Simulation summary

AgAl<sub>3</sub> (Pm-3m) was studied in PET-OMAD-S (machine-learned potential), where its G<sub>VRH</sub> equals 33.16 GPa, its Young's modulus (Voigt–Reuss–Hill average) equals 88.70 GPa, its C<sub>11</sub> equals 127.9 GPa, its C<sub>12</sub> equals 72.45 GPa, its C<sub>44</sub> equals 37.38 GPa and its Voigt-Reuss-Hill Poisson ratio ν<sub>VRH</sub> equals 0.337.
ordered Sc<sub>0.5</sub>Al<sub>0.5</sub>N (P-4m2) was studied in GGA-PBEsol, where its average volume per atom equals 12.3 Å³ per atom.
Within PET-OMAD-S (machine-learned potential), SrCd<sub>2</sub>As<sub>2</sub> (P-3m1) is found to have a G<sub>VRH</sub> of 28.49 GPa, a Young's modulus (Voigt–Reuss–Hill average) of 72.16 GPa, a C<sub>11</sub> of 100.7 GPa, a C<sub>12</sub> of 34.99 GPa, a C<sub>13</sub> of 29.89 GPa and a C<sub>33</sub> of 77.55 GPa.
In the lab, Sr (Fm-3m) shows a volume of 56.32 Å³/atom (diffraction). Within revPBE, fcc strontium is found to have an average volume per atom of 50.5 Å³ per atom.